Co1 Ru3 Sb9 Te3 in R-3, #148 by r²SCAN -> κ_L along a at 300 K (BTE, r2SCAN) 9.80 W m-1 K-1, b-axis κ_l at T = 300 K obtained by solving the BTE with the r²SCAN functional 9.80 W m-1 K-1, c-axis κ_lat at 300 K from first-principles Boltzmann transport (r²SCAN) 10.52 W m-1 K-1, thermal-conductivity-weighted median phonon mean free path at 300 K from r2SCAN BTE calculations 195.8 nm, isotropic average of the lattice thermal conductivity tensor at 300 K without isotopic disorder (phonon Boltzmann equation, r2SCAN meta-GGA) 10.21 W m-1 K-1, proportion of heat-carrying phonon scattering due to four-phonon interactions in an r2SCAN BTE calculation at 300 K 2.6 %
Ge1 Nb1 Rh1 in Pnma, #62 by r2SCAN+rVV10 (remark: without scattering by electrons; metallic, and in good metals electrons carry most of the heat; the lattice part leaves out scattering by electrons, so may be too high) -> κ_L along a at 300 K (BTE, r2SCAN) 10.53 W m-1 K-1, b-axis κ_l at T = 300 K obtained by solving the BTE with the r²SCAN functional 9.15 W m-1 K-1, c-axis κ_lat at 300 K from first-principles Boltzmann transport (r²SCAN) 10.52 W m-1 K-1, isotropic average of the lattice thermal conductivity tensor at 300 K without isotopic disorder (phonon Boltzmann equation, r2SCAN meta-GGA) 10.15 W m-1 K-1, highest principal lattice thermal conductivity (LTC) at 300 K from an r2SCAN phonon BTE calculation 10.53 W m-1 K-1
Be1 Mg1 Te2 in I-42d, #122 by r2SCAN+rVV10 -> κ_L along a at 300 K (BTE, r2SCAN) 15.98 W m-1 K-1, b-axis κ_l at T = 300 K obtained by solving the BTE with the r²SCAN functional 15.98 W m-1 K-1, c-axis κ_lat at 300 K from first-principles Boltzmann transport (r²SCAN) 14.18 W m-1 K-1, thermal-conductivity-weighted median phonon mean free path at 300 K from r2SCAN BTE calculations 91.1 nm, isotropic average of the lattice thermal conductivity tensor at 300 K without isotopic disorder (phonon Boltzmann equation, r2SCAN meta-GGA) 17.44 W m-1 K-1, proportion of heat-carrying phonon scattering due to four-phonon interactions in an r2SCAN BTE calculation at 300 K 13.6 %
F2 O10 Pb1 Ta3 Te1 Tl1 in P2_12_12_1, #19 by r²SCAN -> κ_L along a at 300 K (BTE, r2SCAN) 0.65 W m-1 K-1, b-axis κ_l at T = 300 K obtained by solving the BTE with the r²SCAN functional 0.69 W m-1 K-1, c-axis κ_lat at 300 K from first-principles Boltzmann transport (r²SCAN) 0.75 W m-1 K-1, thermal-conductivity-weighted median phonon mean free path at 300 K from r2SCAN BTE calculations 0.6 nm, isotropic average of the lattice thermal conductivity tensor at 300 K without isotopic disorder (phonon Boltzmann equation, r2SCAN meta-GGA) 0.70 W m-1 K-1, proportion of heat-carrying phonon scattering due to four-phonon interactions in an r2SCAN BTE calculation at 300 K 14.0 %
zincblende gallium antimonide by r2SCAN+rVV10 -> κ_L along a at 300 K (BTE, r2SCAN) 37.93 W m-1 K-1, b-axis κ_l at T = 300 K obtained by solving the BTE with the r²SCAN functional 37.93 W m-1 K-1, c-axis κ_lat at 300 K from first-principles Boltzmann transport (r²SCAN) 37.93 W m-1 K-1, thermal-conductivity-weighted median phonon mean free path at 300 K from r2SCAN BTE calculations 482.8 nm, isotropic average of the lattice thermal conductivity tensor at 300 K without isotopic disorder (phonon Boltzmann equation, r2SCAN meta-GGA) 38.90 W m-1 K-1, proportion of heat-carrying phonon scattering due to four-phonon interactions in an r2SCAN BTE calculation at 300 K 22.0 % [experiment: thermal conductivity 32 W/(m K), thermal conductivity 33 W/(m K) (zincblende, 298 K)]
Ag1 Cu1 Ga2 Se4 in I-4, #82 by r²SCAN -> κ_L along a at 300 K (BTE, r2SCAN) 2.23 W m-1 K-1, b-axis κ_l at T = 300 K obtained by solving the BTE with the r²SCAN functional 2.23 W m-1 K-1, c-axis κ_lat at 300 K from first-principles Boltzmann transport (r²SCAN) 2.10 W m-1 K-1, thermal-conductivity-weighted median phonon mean free path at 300 K from r2SCAN BTE calculations 85.1 nm, isotropic average of the lattice thermal conductivity tensor at 300 K without isotopic disorder (phonon Boltzmann equation, r2SCAN meta-GGA) 2.20 W m-1 K-1, proportion of heat-carrying phonon scattering due to four-phonon interactions in an r2SCAN BTE calculation at 300 K 19.5 %
I2 Sn1 Sr3 in C2/c, #15 by r2SCAN+rVV10 -> κ_L along a at 300 K (BTE, r2SCAN) 0.78 W m-1 K-1, b-axis κ_l at T = 300 K obtained by solving the BTE with the r²SCAN functional 0.95 W m-1 K-1, c-axis κ_lat at 300 K from first-principles Boltzmann transport (r²SCAN) 0.94 W m-1 K-1, thermal-conductivity-weighted median phonon mean free path at 300 K from r2SCAN BTE calculations 13.8 nm, isotropic average of the lattice thermal conductivity tensor at 300 K without isotopic disorder (phonon Boltzmann equation, r2SCAN meta-GGA) 0.93 W m-1 K-1, proportion of heat-carrying phonon scattering due to four-phonon interactions in an r2SCAN BTE calculation at 300 K 21.6 %
iridium diphosphide in P2_1/c, #14 by r²SCAN -> κ_L along a at 300 K (BTE, r2SCAN) 49.60 W m-1 K-1, b-axis κ_l at T = 300 K obtained by solving the BTE with the r²SCAN functional 54.70 W m-1 K-1, c-axis κ_lat at 300 K from first-principles Boltzmann transport (r²SCAN) 55.68 W m-1 K-1, thermal-conductivity-weighted median phonon mean free path at 300 K from r2SCAN BTE calculations 301.1 nm, isotropic average of the lattice thermal conductivity tensor at 300 K without isotopic disorder (phonon Boltzmann equation, r2SCAN meta-GGA) 53.90 W m-1 K-1, proportion of heat-carrying phonon scattering due to four-phonon interactions in an r2SCAN BTE calculation at 300 K 1.4 %
O8 Sn3 Zr1 in P2, #3 by r²SCAN -> κ_L along a at 300 K (BTE, r2SCAN) 16.36 W m-1 K-1, b-axis κ_l at T = 300 K obtained by solving the BTE with the r²SCAN functional 13.35 W m-1 K-1, c-axis κ_lat at 300 K from first-principles Boltzmann transport (r²SCAN) 17.40 W m-1 K-1, thermal-conductivity-weighted median phonon mean free path at 300 K from r2SCAN BTE calculations 70.3 nm, isotropic average of the lattice thermal conductivity tensor at 300 K without isotopic disorder (phonon Boltzmann equation, r2SCAN meta-GGA) 16.05 W m-1 K-1, proportion of heat-carrying phonon scattering due to four-phonon interactions in an r2SCAN BTE calculation at 300 K 2.0 %
O4 Sb1 Sc1 in P2/c, #13 by r²SCAN -> κ_L along a at 300 K (BTE, r2SCAN) 15.01 W m-1 K-1, b-axis κ_l at T = 300 K obtained by solving the BTE with the r²SCAN functional 14.57 W m-1 K-1, c-axis κ_lat at 300 K from first-principles Boltzmann transport (r²SCAN) 18.03 W m-1 K-1, thermal-conductivity-weighted median phonon mean free path at 300 K from r2SCAN BTE calculations 58.8 nm, isotropic average of the lattice thermal conductivity tensor at 300 K without isotopic disorder (phonon Boltzmann equation, r2SCAN meta-GGA) 15.93 W m-1 K-1, proportion of heat-carrying phonon scattering due to four-phonon interactions in an r2SCAN BTE calculation at 300 K 2.2 %
Be1 Se4 Zn3 in P-43m, #215 by r²SCAN -> κ_L along a at 300 K (BTE, r2SCAN) 15.97 W m-1 K-1, b-axis κ_l at T = 300 K obtained by solving the BTE with the r²SCAN functional 15.97 W m-1 K-1, c-axis κ_lat at 300 K from first-principles Boltzmann transport (r²SCAN) 15.97 W m-1 K-1, thermal-conductivity-weighted median phonon mean free path at 300 K from r2SCAN BTE calculations 125.0 nm, isotropic average of the lattice thermal conductivity tensor at 300 K without isotopic disorder (phonon Boltzmann equation, r2SCAN meta-GGA) 17.24 W m-1 K-1, proportion of heat-carrying phonon scattering due to four-phonon interactions in an r2SCAN BTE calculation at 300 K 13.2 %
Ag1 In1 Mg2 Se4 in Cm, #8 by r2SCAN+rVV10 -> κ_L along a at 300 K (BTE, r2SCAN) 0.82 W m-1 K-1, b-axis κ_l at T = 300 K obtained by solving the BTE with the r²SCAN functional 1.50 W m-1 K-1, c-axis κ_lat at 300 K from first-principles Boltzmann transport (r²SCAN) 1.02 W m-1 K-1, thermal-conductivity-weighted median phonon mean free path at 300 K from r2SCAN BTE calculations 6.8 nm, isotropic average of the lattice thermal conductivity tensor at 300 K without isotopic disorder (phonon Boltzmann equation, r2SCAN meta-GGA) 1.14 W m-1 K-1, proportion of heat-carrying phonon scattering due to four-phonon interactions in an r2SCAN BTE calculation at 300 K 30.0 %
hexagonal tungsten disilicide in P6_222, #180 by r²SCAN -> κ_L along a at 300 K (BTE, r2SCAN) 12.61 W m-1 K-1, b-axis κ_l at T = 300 K obtained by solving the BTE with the r²SCAN functional 12.61 W m-1 K-1, c-axis κ_lat at 300 K from first-principles Boltzmann transport (r²SCAN) 17.89 W m-1 K-1, thermal-conductivity-weighted median phonon mean free path at 300 K from r2SCAN BTE calculations 72.6 nm, isotropic average of the lattice thermal conductivity tensor at 300 K without isotopic disorder (phonon Boltzmann equation, r2SCAN meta-GGA) 14.61 W m-1 K-1, proportion of heat-carrying phonon scattering due to four-phonon interactions in an r2SCAN BTE calculation at 300 K 1.8 % [experiment: WSi2 (tetragonal, I4/mmm): thermal conductivity 45 W/(m K)]
Br1 Cl1 Cs1 In1 O4 W1 in Cmce, #64 by r²SCAN -> κ_L along a at 300 K (BTE, r2SCAN) 0.88 W m-1 K-1, b-axis κ_l at T = 300 K obtained by solving the BTE with the r²SCAN functional 0.85 W m-1 K-1, c-axis κ_lat at 300 K from first-principles Boltzmann transport (r²SCAN) 0.30 W m-1 K-1, thermal-conductivity-weighted median phonon mean free path at 300 K from r2SCAN BTE calculations 2.1 nm, isotropic average of the lattice thermal conductivity tensor at 300 K without isotopic disorder (phonon Boltzmann equation, r2SCAN meta-GGA) 0.68 W m-1 K-1, proportion of heat-carrying phonon scattering due to four-phonon interactions in an r2SCAN BTE calculation at 300 K 30.7 %
F1 Ge4 Na5 O16 Pr4 in I-4, #82 by r²SCAN -> κ_L along a at 300 K (BTE, r2SCAN) 1.04 W m-1 K-1, b-axis κ_l at T = 300 K obtained by solving the BTE with the r²SCAN functional 1.04 W m-1 K-1, c-axis κ_lat at 300 K from first-principles Boltzmann transport (r²SCAN) 1.45 W m-1 K-1, thermal-conductivity-weighted median phonon mean free path at 300 K from r2SCAN BTE calculations 10.7 nm, isotropic average of the lattice thermal conductivity tensor at 300 K without isotopic disorder (phonon Boltzmann equation, r2SCAN meta-GGA) 1.18 W m-1 K-1, proportion of heat-carrying phonon scattering due to four-phonon interactions in an r2SCAN BTE calculation at 300 K 16.6 %
Ga1 Gd3 O6 in Cmc2_1, #36 by r²SCAN (remark: without scattering by spins) -> κ_L along a at 300 K (BTE, r2SCAN) 4.83 W m-1 K-1, b-axis κ_l at T = 300 K obtained by solving the BTE with the r²SCAN functional 4.05 W m-1 K-1, c-axis κ_lat at 300 K from first-principles Boltzmann transport (r²SCAN) 6.14 W m-1 K-1, isotropic average of the lattice thermal conductivity tensor at 300 K without isotopic disorder (phonon Boltzmann equation, r2SCAN meta-GGA) 5.03 W m-1 K-1, highest principal lattice thermal conductivity (LTC) at 300 K from an r2SCAN phonon BTE calculation 6.14 W m-1 K-1 [experiment: thermal conductivity 3.2 W/(m K) (polycrystal, 98% dense, 295 K, laser flash)]